DFT results

When HfZrS4 in C2/m (-1% biaxial strain in the (100) plane) is calculated with PBE+D3(BJ), the hole effective mass (harmonic mean over directions) is 0.619 m₀, the E$_{strained}$ − E$_{unstrained}$ is 2.419 meV per atom and the mean in-plane stress σ$_{∥}$ (positive = tensile) is -1.721 GPa. When PbSe$_{2}$Sn in R$\bar{3}$m is calculated with DFT (PBE), the ρ$_{calc}$ is 6.942 g cm⁻³, the mean nearest-neighbour distance is 3.054 Å, the a is 4.341 Å, the c-axis lattice parameter is 21.28 Å and the mean Se-site bond distance (CN = 6) is 3.070 Å. We ran Tersoff (force field) on α-quartz silicon(IV) oxide ((0001) plane strained biaxially by -1.2%) and found that its average volume per atom is 13.6 Å3/atom. Measurements on unstrained SiO2 (P3221) find a volume of 12.56 Å³/atom (diffraction). When fluorite-type Al$_{2}$Cu is calculated with DFT-LDA, the average volume per atom is 15.2 Å3/atom. Experimentally, Al2Cu (I4/mcm) has a volume of 14.96 Å³/atom (diffraction).